According to DFT (r2SCAN), Zn5SeS4 (space group I-4) has a shallow-donor binding energy in the hydrogenic effective-mass approximation of 34.8 meV, a donor Bohr radius of 23.6 Å and an ε_static (point-charge screening) of 8.7.
According to r2SCAN+rVV10, LiMnI4 (lithium manganese iodide) (space group P2_1/c) has a net magnetic moment μ of 0.00 μB per atom.
At the hybrid DFT (HSE06) level, AlSiCN (space group P3m1) shows a net magnetic moment μ of 0.00 μB per atom.
At the derived from a search for surface states (r2SCAN) level, CuMg2AlSe4 (copper magnesium aluminum selenide) (space group Pmn2_1) shows a bulk bandgap retention at the surface with a semilocal functional of 94 %.
According to learned potential, on a structure that it relaxed and DFT didn't, a (10-12)-oriented surface of VCrB4 (vanadium chromium boride) (space group P6/mmm) (slab: large) has an E_ads(H) from an ML potential on its own relaxed geometry without DFT relaxation of -0.49 eV, an E_ads(S) from an ML potential on its own relaxed geometry without DFT relaxation of -2.06 eV and a hydrogen adsorption energy minus sulfur adsorption energy from a machine-learning force field (MLFF), on an MLFF-optimised structure not optimised by DFT of 1.57 eV.
According to hybrid DFT (HSE06), NaCl·2H2O (space group P2_1/c) has a theoretical minimum direct energy gap of 6.66 eV.
At the DFT (r2SCAN) level, a neutral missing Mo atom (v_Mo) in scheelite-type BaMoO4 (space group I4_1/a) shows a change in total cell magnetization due to one vacancy of 0.00 Bohr magnetons.
According to the study of a defect (r2SCAN+rVV10, against HSE06's band edges), Al in an interstitial position (Al_i) in AgIn3As2Te2 (space group P-4m2) has an E_f(defect) at EF = (EV + EC)/2 for the most favorable chemical potentials of 2.39 eV and an interstitial formation energy at mid-gap (elemental reference) of 1.44 eV.
At the PET-MAD, in a cluster expansion on structures that the potential relaxed and DFT didn't level, intermetallic Zr4ZnGa10Al (space group P4mm) (pair: Ga Zn) shows a chemical ordering energy from a cluster expansion fitted to a machine-learning potential of -4 meV atom⁻¹.
According to DFT (r2SCAN), Sc3AsS (space group Pnma) has a mass density of 4.19 g/cc, a formation energy with respect to competing phases of 31 meV atom⁻¹, an E_coh per atom of 5.05 eV per atom and a D(EF) of 0.62 per eV per atom.
According to DFT (r2SCAN), BaGeN2 (space group Pbca) has a theoretical Eg of 3.03 eV.
At the DFT (r2SCAN) level, Sr2FeTaO6 (strontium iron tantalum oxide) (space group P2_1/c) shows a net magnetic moment μ of 0.00 μB per atom.
According to DFT (r2SCAN), UCo4B (uranium cobalt boride) (space group P6/mmm) has a net magnetic moment μ of 0.22 μB per atom.
According to DFT (r2SCAN), a (10-1)-oriented surface of Pd16B3 (palladium boride) (space group C2/c) has an E_vac − EF of 4.41 eV.
Experimentally, FeCo (Pm-3m) has a density of 8.2 g/cm³ (wairauite). According to DFT (r2SCAN), B2 FeCo (space group Pm-3m) has a mass density of 8.36 g/cc, a formation energy with respect to competing phases of -21 meV atom⁻¹, an E_coh per atom of 4.90 eV per atom and a D(EF) of 0.32 per eV per atom.
At the DFT (r2SCAN) level, a (11-1)-oriented surface of intermetallic La5Au2 (space group C2/c) shows an E_vac − EF of 2.77 eV.
According to DFT (r2SCAN), intermetallic Fe3CoAl (space group Cm) has a net magnetic moment μ of 1.85 μB per atom.
According to r2SCAN+D4, Si2Te (space group P-1) has an exfoliation energy of 20.1 meV Å⁻² and an exfoliation energy per unit area without the van der Waals term of 8.63 meV Å⁻².
At the the study of adsorption in the RPA (on RPBE's orbitals and r2SCAN's structures) level, a (001)-oriented surface of Sr3Ga2O6 (strontium gallium oxide) (space group I4/mmm) (sites: 1) shows a RPA adsorption energy of F of 1.53 eV.
At the DFT (r2SCAN) level, intermetallic Li3Ag3Sn2 (space group R3m) shows a formation energy per atom of -0.26 eV per atom.
At the DFT (r2SCAN) level, IrZn16Sn15As24N8 (space group P1) shows a modulus of elasticity in shear of 38 GPa and an elastic modulus (E) of 99 GPa.
According to r2SCAN+rVV10, brownmillerite Sr2In2O5 has a formation energy per atom of -2.41 eV per atom.
At the DD-r2SCANH with spin-orbit coupling level, chalcopyrite AgAlSe2 shows a DD-r2SCANH minimum direct gap minus fundamental gap of 0.00 eV.
At the DFT (r2SCAN) level, Ba3Sc2O7 (barium scandium oxide) (space group I4/mmm) (remark: with most of the surface rearranged) shows an elongation of the Wulff shape of 1, a flatness of the crystal's equilibrium form of 1.12, a Wulff-averaged surface energy of 0.59 J m⁻², a formation energy at a particle size of 5 nm of -2.942 eV per atom and an equilibrium morphology sphericity of 0.874.
At the DFT (r2SCAN) level, B2 CaPd shows a formation energy per atom of -0.66 eV per atom.
At the hybrid DFT (HSE06) level, intermetallic Sr2CdBi2 (space group Cmc2_1) shows a theoretical minimum direct energy gap of 0.47 eV.
At the DFT (r2SCAN) level, intermetallic Ti5Co6Al (space group Immm) shows a formation energy per atom of -0.47 eV per atom.
In the lab, ScBO3 (R-3c) shows a volume of 9.93 Å³/atom (diffraction). At the r2SCAN+rVV10 level, calcite-type ScBO3 (space group R-3c) shows an average volume per atom of 9.9 A^3/atom.
At the DFT (r2SCAN) level, intermetallic Hf2VAl3 (space group R-3m) (remark: 61% if the elements aren't told apart) shows an area fraction of the dominant facet family in the Wulff shape of 33.5 %.
According to DFT (r2SCAN), intermetallic Ti2IrAl3 (space group P6_3/mmc) has a bulk modulus B0 of 152 GPa.
At the DFT (r2SCAN) level, Sc3AgS (space group Pnma) shows a mass density of 4.44 g/cc, a formation energy with respect to competing phases of 27 meV atom⁻¹, an E_coh per atom of 4.53 eV per atom and a D(EF) of 0.58 per eV per atom.
At the HSE06+D3 level, Zn4Te3Se (space group Pmm2) shows a theoretical minimum direct energy gap of 2.11 eV, a bandgap calculated with spin–orbit coupling (SOC) of 1.87 eV, a mass density of 5.75 g/cc and a formation energy with respect to competing phases of 14 meV atom⁻¹.